At the DFT-PBEsol level, Cs4Li4Te3Se in I4mm, #107 (remark: doubtful) shows a mean electron effective mass of 0.72 electron masses. At the HSE03 level, V9Ti2Re in Cmmm, #65 ((010) biaxial strain, ε = +1%) shows a density of states within about 0.4 eV of the Fermi level of 1.148 states/eV per atom. According to DFT-HSE06, HfZr5As8 in I-4, #82 has a formation energy of -1.07 eV per atom. According to PET-OMAD-S (machine-learned potential), Ga3BP4 in P-4m2 has a shear modulus (Hill average) of 56.97 GPa, a Young's modulus (Hill average) of 142.9 GPa, an elastic constant C11 of 177.2 GPa, an elastic constant C12 of 42.00 GPa, an elastic constant C13 of 67.85 GPa and an elastic constant C33 of 163.9 GPa. According to r2SCAN+D3(BJ), Sb2STeSe in P2/m, #10 has a volume of 28.1 Å³ per atom. At the CAM-B3LYP level, CaTlO6I in P312 (on the lattice of BaTlO6I) shows a calculated smallest direct gap of 5.790 eV. According to PBEsol+DMFT, CsNiH in Cmcm, #63 has a largest lasting moment of a d shell in the paramagnet of 0.092 μB, a largest instantaneous moment of a d shell of 0.858 μB and a mass enhancement of the quasiparticles of 1.380. At the DFT-PBEsol level, Ba3S2Te in P-3m1 shows a density of 4.803 g/cm³, a mean distance to the nearest neighbour of 3.231 Å, a lattice constant a of 4.605 Å, a lattice constant c of 11.37 Å and a mean distance from the Ba site to its 6 nearest neighbours of 3.267 Å. At the PET-MAD-S 1.6 (machine-learned potential) level, LuCu4In in F-43m, #216 ((001) biaxial strain, ε = +1.2%) (remark: without LO-TO splitting) shows a highest zone-center phonon frequency of 276 cm⁻¹. At the HISS level, NaCaYF6 in P3, #143 (remark: without LO-TO splitting) shows a highest zone-center phonon frequency of 437 cm⁻¹. According to PET-OMAD-S+D3(BJ) (machine-learned potential), RbMgH3 in R-3m, #166 has a volume of 13.9 Å³ per atom. At the DFT-PBEsol level, CaPb4Se4S in I4/m, #87 shows a hole mass (harmonic mean over directions) of 0.254 m_e, a shear modulus (Hill average) of 29.81 GPa, a Young's modulus (Hill average) of 75.69 GPa, an elastic constant C11 of 119.4 GPa, an elastic constant C12 of 29.57 GPa and an elastic constant C13 of 14.14 GPa. In the lab, LuVO4 (I41/amd) shows a volume of 12.80 Å³/atom (298 K, diffraction). At the r2SCAN-L level, scheelite-type LuVO4 in I41/a shows a volume of 11.4 Å³ per atom. According to DFT-r2SCAN, Si3C in P-3m1, #164 (+2% [11-20] uniaxial strain) has a lattice constant a of 3.409 Å, a lattice constant c of 11.70 Å, a density of 2.683 g/cm³, a mean distance to the nearest neighbour of 2.023 Å, a shortest distance from C to its first shell of neighbours of 1.914 Å and a longest distance from C to its first shell of neighbours of 2.066 Å. At the WC level, WC-type ZrTe (+0.75% [11-20] uniaxial strain) (remark: without LO-TO splitting) shows a highest zone-center phonon frequency of 203 cm⁻¹. At the DFT-r2SCAN level, TaTi3C2N2 in P4/mmm, #123 (lattice parameters set to HfTi3C2N2 values) shows a density of states within about 0.2 eV of the Fermi level of 0.363 states/eV per atom.